Calculated properties

Within DD-PBE0, Sb2Si3S9 (#176) (+2% biaxial strain in the (0001) plane, other dimensions held) is found to have a calculated smallest direct gap of 2.938 eV.
InGa2NAs2 (#44) was studied in PBEsol, where its energy of formation equals -0.1 eV/atom.
Bi2Al2Te3S3 (#6) was studied in rVV10, where its volume equals 28 Å³/atom.
UCuSb2 (#129) was studied in PBEsol+SOC, where its calculated band gap equals 0.0 eV.
Within rVV10, C4H4GaI3N2 (P-1) (+1.6% biaxial strain in the (001) plane) is found to have a calculated smallest direct gap of 2.143 eV.
Within PBEsol, Fe2Pd3 (#63) (spins parallel) is found to have a volume of 14 Å³/atom.
Within MACE-MPA-0 (machine-learned potential), Sc2FeCo3 (R-3m) is found to have a bulk modulus of 136 GPa.
Within PET-OMat-S (machine-learned potential), PbCdTe2 (#123) is found to have an energy of formation of -0.1 eV/atom.
V8CrMo3 (#12) (+0.5% biaxial strain in the (100) plane) was studied in HSE06, where its calculated band gap equals 0.0 eV.
Pt2Si (#139) (+2.4% biaxial strain in the (100) plane) was studied in r2SCAN+D3(BJ)-ATM+SOC, where its volume equals 16 Å³/atom. Experimentally, unstrained Pt2Si (I4/mmm) has a volume of 15.49 Å³/atom (diffraction).
Within PET-OMAD-S (machine-learned potential), ZrTi2Pd5 (P4mm) is found to have an energy relative to the Imm2 order of 6.106 meV/atom.
Pd3B2 (#74) was studied in PBEsol, where its energy of formation equals 0.0 eV/atom.
Within PBEsol, ScTi2VO6 (#146) is found to have a density of states within about 0.2 eV of the Fermi level of 0.451 states/eV per atom, a spin polarisation near the Fermi level of -49.04 % and a largest spin moment on one atom of 1.874 μB.
Within LDA, GaAl3P4 (P-43m) is found to have a mean electron mass of 0.45 m_e.
Within WC, Zn6TeS5 (P31m) is found to have a calculated smallest direct gap of 1.678 eV.
Within HSE06+D3(BJ), PbH3BrClF (#62) (on the lattice of SnH3BrClF) is found to have a calculated band gap of 4.0 eV.
In2Ga2SSe3 (#6) (-3.6% biaxial strain in the (001) plane) was studied in r2SCAN+D3(BJ), where its volume equals 25 Å³/atom.
Within r2SCAN+rVV10, Co4CdIn3 (#123) is found to have a density of states within about 0.2 eV of the Fermi level of 0.520 states/eV per atom.
GdY3Sc4O12 (Pm) was studied in HSE06 (remark: doubtful: it includes the strain energy of another functional's geometry), where its energy of formation equals -3.7 eV/atom.
Within BLYP, CuZn5O6 (P3m1) (remark: doubtful: the smearing may have much effect on the result) is found to have a largest spin moment on one atom of 0.000 μB.
Within PBEsol+U, a two-dimensional structure of ZnCl2 (+1.5% biaxial strain in its plane) is found to have an ionization energy of 7.9 eV.
Within PET-OMat-S (machine-learned potential), TaOsAgO6 (P312) (-1% biaxial strain in the (0001) plane) is found to have an energy relative to the unstrained cell of 1.917 meV/atom and a mean in-plane stress, positive in tension of -2.323 GPa.
Within AM05, TiMnFe4 (#216) (+2.25% shear strain between [001] and [110]) is found to have a net moment of 1.6 μB/atom.
Ca2SF2 (#164) was studied in r2SCAN, where its mean electron mass equals 0.67 m_e.